Calculated properties

r2SCAN+rVV10 run on CuLa2O4 in Cmce, no. 64 finished: site magnetic moment (max.) = 0.50 μB, μ0M = 0.00 T, energy gain of the FM state over the most stable alternative spin configuration = -98 meV per magnetic atom [expt.: ordered moment = 0.6 μB (for Cu, neutron diffraction)]
r2SCAN meta-GGA run on PdFe3As8 in P2/m, no. 10 finished: V/N = 16.1 Å^3/atom
r2SCAN meta-GGA run on Sr6Y2Al4O15 in C2 finished: flatness of the minimum-surface-energy crystal shape = 1.136, ⟨γ⟩_Wulff = 1.27 J m-2
derived from HSE06, and from the study of doping limits (r2SCAN, against HSE06's band edges) run on HfZn2O4 in P4122, no. 91 finished: energy difference between the n-type and p-type doping limits = 2.03 eV
r2SCAN+rVV10 run on CuPtSbS2 in Pnma finished: V/N = 19.3 Å^3/atom
r2SCAN+rVV10 run on ordered Sn0.125Ge0.875 in P-43m, no. 215, (331) surface plane finished: surface energy γ = 1.24 J m-2
r2SCAN meta-GGA run on Fe2Ir in Cmcm finished: G-modulus = 103 GPa, elastic modulus (E) = 268 GPa
r2SCAN meta-GGA run on PdTh in Pnma, no. 62 finished: ρ_calc = 11.51 g/cm³, formation energy with respect to competing phases = -35 meV/atom, atomisation energy per atom = 5.79 eV atom⁻¹, DOS at EF = 0.83 per eV per atom
r2SCAN meta-GGA run on CoMn2 in I4/mmm, no. 139 finished: ρ_calc = 7.45 g/cm³, formation energy with respect to competing phases = -79 meV/atom, atomisation energy per atom = 3.96 eV atom⁻¹, DOS at EF = 0.15 per eV per atom
r2SCAN meta-GGA run on Hf2Ni3Al5 in Fm-3m, (311) surface, no spin finished: surface energy γ = 1.67 J m-2
r2SCAN+rVV10 run on SnGaLiSe4 in I-4, no. 82 finished: V/N = 26.1 Å^3/atom
r2SCAN meta-GGA run on Sc10C3Bi4 in I4/mmm, no. 139 finished: ΔEf = -0.79 eV atom⁻¹